Simulation summary

[r²SCAN+rVV10] Al3 O10 Si2 Y1 in #34: formation energy = -3.2 eV/atom
[r²SCAN] Ta3 W5 in #229: density of states within about 0.2 eV of the Fermi level = 0.501 states/eV per atom
[HSE06] Ba2 Ca1 Mg1 N8 in #5: density of states within about 0.4 eV of the Fermi level = 0.355 states/eV per atom, shear modulus (Hill average) = 10.07 GPa, Young's modulus (Hill average) = 27.69 GPa, highest zone-centre vibration of the computed cell = 1684 cm⁻¹, Poisson's ratio (Hill average) = 0.375, longitudinal speed of sound in a polycrystal = 3.645 km/s
[r²SCAN+D3(BJ)] I3 O1 Ta1 in #12: volume = 31 Å³/atom
[HSE12s] NaGaSe2O8 in C2/m (remark: doubtful): hole mass (harmonic mean over directions) = 1.921 m_e
[GAM] Rb2CdZnF6 in Fm-3m: mean electron effective mass = 0.45 m_e
[r²SCAN] Au1 Pd3 in #139, under an applied pressure of 8 GPa (remark: without LO-TO splitting): highest zone-center phonon frequency = 222 cm-1
[LDA] Cd1 S1 Se1 Zn1 in #156, -0.8% biaxial strain parallel to (0001): energy relative to the unstrained cell = 1.238 meV/atom, mean in-plane stress, positive in tension = -0.979 GPa
[LDA] In2 S1 Sn1 in #122, +0.75% biaxial strain parallel to (001): energy relative to the unstrained cell = 0.435 meV/atom, mean in-plane stress, positive in tension = 0.368 GPa
[r²SCAN] Cs2KIn2I5 in C2/m: volume = 49 Å³/atom
[MS-B86bl] Au1 O1 in #131: density of states within about 0.2 eV of the Fermi level = 0.362 states/eV per atom, mean Fermi velocity = 4.386 10⁵ m/s
[PET-OMAD-S (machine-learned potential)] Pt1 Ru3 in #221: bulk modulus = 309 GPa
[optB86b-vdW] Au1 In1 Te4 in #12 (remark: doubtful: it includes the strain energy of another functional's geometry): formation energy = -0.1 eV/atom
[GGA-PBEsol] Cs2SrMgBi2 in P-4m2: volume = 43 Å³/atom
[GGA-PBEsol] Br5 K2 Ni1 in #107 (remark: without LO-TO splitting): highest zone-center phonon frequency = 283 cm-1
[r²SCAN] La1 O4 Ta1 in #13 (remark: without LO-TO splitting): highest zone-center phonon frequency = 793 cm-1; vs observed: La1 O4 Ta1 (P21/c): highest zone-centre phonon 832 cm⁻¹ (polycrystal, 97.5% dense, infrared reflectivity fit)
[r²SCAN] MgLa2GeO6 in R-3, +3% uniaxial strain along [11-20]: lattice constant c = 13.26 Å, density = 6.561 g/cm³, mean distance to the nearest neighbour = 2.023 Å, shortest distance from O to its first shell of neighbours = 1.887 Å, longest distance from O to its first shell of neighbours = 2.083 Å, mean transverse strain = -0.704 %
[MACE-MPA-0 (machine-learned potential)] Al1 Fe1 Mn1 Mo1 in #99: elastic constant C44 = 114.2 GPa, Poisson's ratio (Hill average) = 0.252, longitudinal speed of sound in a polycrystal = 6.147 km/s, transverse speed of sound in a polycrystal = 3.538 km/s, elastic Debye temperature = 500.7 K
[rev-vdW-DF2] 1T-GeS2: energy relative to the I-42d structure = 91.47 meV/atom
[vdW-DF3-opt1] Fe1 Si2 in #123 (remark: without LO-TO splitting): highest zone-center phonon frequency = 547 cm-1
[PBEsol+SOC] NH4Br in Imm2: calculated band gap = 4.0 eV
[LDA] Ge1 Nb4 Si3 Te4 in #121: volume = 20 Å³/atom
[HSE03+SOC] Ga2Al3P3As2 in R3m: calculated band gap = 1.6 eV
[LDA] Cd1 Mg1 Te4 Zn2 in #82: calculated smallest direct gap = 1.109 eV